Calculated properties

HISS run on intermetallic Ca2PdIn in Cmmm, orthorhombic finished: calculated Eg = 0.0 eV
B1WC run on Cs2Na2Mg4SbAs3 in I4mm, tetragonal, (001) in-plane biaxial strain of -1.2% finished: calculated Eg = 1.6 eV
PBEsol+D3 run on Ba2La4SO7 in R3m, rhombohedral finished: calculated Eg = 3.4 eV
r2SCAN run on wurtzite BeS, (11-20) in-plane biaxial strain of +1.5% finished: calculated Eg = 4.1 eV; vs observed: unstrained BeS (F-43m): band gap = 5.5 eV
LDA run on Na2ScInI6 (sodium scandium indium iodide) in R3, rhombohedral finished: calculated Eg = 1.4 eV
HSE06 run on Ga2AsSb in Pmm2 finished: calculated Eg = 0.5 eV; vs observed: GaAs0.5Sb0.5 (alloy, F-43m): band gap = 0.81 eV
HSEsol+SOC run on Sc6Sn2SiTe3 in C2/m, monoclinic, under an applied pressure of 1.5 GPa finished: calculated Eg = 0.0 eV
HSE06 run on CuPt-ordered In2AsSb in R3m finished: calculated Eg = 0.0 eV; vs observed: InAs0.50Sb0.50 (alloy, zinc blende, F-43m): band gap = 0.11 eV (film, 5 K, magneto-infrared transmission)
HSEsol+SOC run on Sr3GeO in Imma, orthorhombic, constrained to the Ba3GeO lattice finished: calculated Eg = 0.5 eV
LDA run on intermetallic Pt3Li2 in P-3m1, trigonal finished: calculated Eg = 0.0 eV
r2SCAN run on intermetallic Al4PtNi in P2/m, monoclinic finished: calculated Eg = 0.0 eV
HSE06 run on RbAu3S2 (rubidium gold sulfide) in P-3m1, trigonal, constrained to the CsAu3S2 lattice finished: calculated Eg = 3.1 eV
HSE06 run on BaCaF2 (barium calcium fluoride) in R-3m, rhombohedral, -0.8% [11-20] uniaxial strain finished: calculated Eg = 0.0 eV
r2SCAN+SOC run on Ca4LaYSe6 (calcium lanthanum yttrium selenide) in C2/m, monoclinic finished: calculated Eg = 0.0 eV
HISS run on SrNiSn2Ge (strontium nickel tin germanide) in I4mm, tetragonal finished: calculated Eg = 0.0 eV
RS-DDH run on post-perovskite MgGeO3 in Cmcm, orthorhombic finished: calculated Eg = 5.7 eV; vs observed: MgGeO3 (Pbca): optical gap = 5.68 eV (polycrystal, 295 K, diffuse reflectance)